Calculated properties

With r2SCAN+D4, we obtain for sulvanite (Cu3VS4) (remark: the highest of several) a longitudinal optical phonon frequency at the Γ point of 461 cm⁻¹.

With r2SCANh, we obtain for alpha-quartz GeO2 in P3_121 a formation energy per atom of -1.78 eV per atom. Measurements on GeO2 (P3121) find a formation enthalpy of -131.7 kcal/mol (quartz type).

With r2SCAN0, we obtain for Lu5Si3 in P6_3/mcm a cell parameter a of 8.215 Å and a unit cell dimension c of 6.161 Å. Experimentally, it has a = 8.2, c = 6.142 Å (diffraction).

Calculations on beta-brass (CuZn) in Pm-3m with MS2 yield a formation energy per atom of -0.11 eV per atom. Measurements on it find a formation enthalpy of -23.9 kJ/mol.

Calculations on Cs2W3O9(TeO3) in P6_3 with PBE+D3 yield a bulk modulus B of 53 GPa.

Calculations on K2Ce(PO4)2 in I4_1/amd with vdW-DF-cx yield a formation energy per atom of -2.64 eV per atom.

With evGW0, we obtain for AsI3 in R-3 (r2SCAN+rVV10 optimized structure) a computed band gap of 3.25 eV. Measurements on AsI3 (R-3) find a band gap of 2.54 eV (single crystal, linear extrapolation to 0 K).

Calculations on LiCa3OsO6 in R-3c with hybrid DFT (HSE06) yield a formation energy per atom of -2.34 eV per atom.

Calculations on tellurantimony (Sb2Te3) with optB86b-vdW yield a second-order elastic constant C33 of 41.6 GPa, a second-order elastic constant C44 of 29.0 GPa and a second-order elastic constant C66 of 28.5 GPa.

With r2SCAN+rVV10, we obtain for Cu6Sn5 in C2/c a modulus of elasticity in shear (isotropic) of 44.8 GPa, an aggregate Young's modulus of 117 GPa, an isotropic Poisson ratio ν of 0.303, a second-order elastic constant C11 of 169 GPa, a second-order elastic constant C12 of 67.3 GPa and a second-order elastic constant C13 of 63.3 GPa. When Cu6Sn5 (C2/c) is measured, the shear modulus is 32.68 GPa (293 K, from Young's modulus and Poisson's ratio measured in compression), the Young's modulus is 112.3 GPa (nanoindentation) and the Poisson's ratio is 0.31 (ultrasonic pulse-echo).

With revPBE+D3, we obtain for C15 YAl2 a bulk modulus B of 88 GPa. Experimentally, it has a bulk modulus of 80 GPa.

With LAK, we obtain for TmNi2B2C in I4/mmm (remark: 4f moments left out) a net magnetic moment μ of 0.00 Bohr magnetons per atom.

Calculations on K2Mn(SO4)2·2H2O in P-1 with vdW-DF3-opt2 yield a computed direct band gap of 2.44 eV.

With rVV10, we obtain for xenotime YPO4 (remark: without LO-TO splitting) a top zone-centre optical mode of 990 cm⁻¹. Experimentally, YPO4 (I41/amd) has a highest zone-centre phonon of 1058 cm⁻¹ (Raman).

With HSEsol, we obtain for KNb3O8 in Cmcm (remark: without LO-TO splitting) a top zone-centre optical mode of 1033 cm⁻¹.

Calculations on hcp Ho in P6_3/mmc with HSEsol yield a cell parameter a of 3.554 Å and a unit cell dimension c of 5.671 Å. When it is measured, a = 3.577, c = 5.616 Å.